Simulation summary

| Crystal | Space group | System | Theory | Remark | Cell volume per atom [Å3/atom] | experiment |
|---|---|---|---|---|---|---|
| BaAl2O4 | P6322 | - | DFT (PBEsol) | - | 14.8 | volume = 14.82 Å³/atom (diffraction) |
| orthorhombic ordered RbTa0.5Nb0.5S3 | Imm2 | - | MACE-MPA-0+D3(BJ) (machine-learned potential) | doubtful: it relaxed to a cell whose proportions differ from the given one's by over 8% | 27.3 | - |
| tetragonal PtS | P42/m | -3% uniaxial strain parallel to [110] | GFN1-xTB (tight binding) | - | 17.7 | unstrained PtS (P42/mmc): volume = 18.36 Å³/atom (diffraction) |
| cubic KTaO3 | - | - | DFT-LDA | - | 12.3 | volume = 12.69 Å³/atom (298 K, diffraction) |
| Nb4Cu | C2/m | - | MACE-MPA-0 (machine-learned potential) | - | 17.2 | - |
| monoclinic MoP2 | C2/m | - | DFT (PBEsol) | - | 14.3 | - |
| rhombohedral ordered CdS0.2Se0.8 | R3m | - | DFT-LDA | - | 26.8 | - |
| Sr2TaNbO7 | Cm | - | r2SCAN-L | - | 17.9 | - |
| monoclinic LaLuY2O6 | Pm | +0.5% uniaxial strain parallel to [100] | r2SCAN+rVV10+SOC | - | 13.9 | - |
| tetragonal PbS2 | I4/mcm | - | r2SCANh | - | 23.7 | - |
| rhombohedral Y5B | R-3m | - | HSEsol | - | 28.4 | - |
| monoclinic TaCoRh | C2/m | - | DFT (PBEsol) | - | 13.6 | - |
| cubic ordered Co3Si0.5Ge0.5 | Fm-3m | - | HSE12s | - | 12.3 | - |
| WZ InP | - | -4.5% biaxial strain parallel to (10-10) | optB88-vdW | - | 25.5 | unstrained InP (F-43m): volume = 25.41 Å³/atom (diffraction) |
| monoclinic ordered Ni4Sn0.5Ge0.5 | C2/m | - | MACE-MPA-0 (machine-learned potential) | - | 13.3 | - |
| tetragonal CaMgAg4Se8 | I-4 | - | PET-OMAD-S (machine-learned potential) | - | 23.1 | - |
| YAlO2S | P4mm | - | SevenNet-l3i5+D3(BJ) (machine-learned potential) | - | 14.4 | - |
| tetragonal BaAu2Sn2 | I4/mmm | - | MS-PBEl | - | 26.2 | BaAu2Sn2 (P4/nmm): volume = 25.76 Å³/atom (273 K, diffraction) |
| rhombohedral Mg2BiSbO6 | R-3 | - | r2SCAN meta-GGA | - | 13.2 | - |
| tetragonal ScPt2Ga | P4/mmm | - | optB88-vdW | - | 16.6 | - |
| orthorhombic ordered MgGe0.5Si0.5 | Amm2 | - | r2SCAN-L | - | 18.9 | - |
| cubic Sc2RhPd | Fm-3m | - | PET-MAD-S 1.6 (machine-learned potential) | - | 17.2 | - |
| HfPtCuIn | F-43m | - | DFT (PBEsol) | - | 16.6 | - |
| cubic ZrRu3C | Pm-3m | - | SOGGA | - | 13.2 | - |
| tetragonal Mg2Zr2Al | I4/mmm | - | MACE-MPA-0 (machine-learned potential) | - | 20.9 | - |
| cubic SnI4 | P-43m | - | rev-vdW-DF2 | - | 44.9 | SnI4 (Pa-3): volume = 46.07 Å³/atom (diffraction) |
| monoclinic Ag3AlGa2Se6 | C2 | - | r2SCAN meta-GGA | - | 24.7 | - |
| tetragonal AuAl4Si | P4/mmm | - | SCAN+rVV10 | - | 17.6 | - |
| tetragonal RbMgTlF4 | I4mm | -2.4% biaxial strain parallel to (001) | r2SCAN+D4 | - | 15.7 | - |
| GaAl2N3 | Imm2 | +1% biaxial strain in the (001) plane | PET-MAD-S 1.6+D3(BJ) (machine-learned potential) | - | 10.8 | - |
| tetragonal LaAgGa2Al | I-4m2 | - | PET-OMat-S (machine-learned potential) | - | 20.8 | - |
| orthorhombic ZrTiPd | Cmcm | - | r2SCAN meta-GGA | - | 18.1 | - |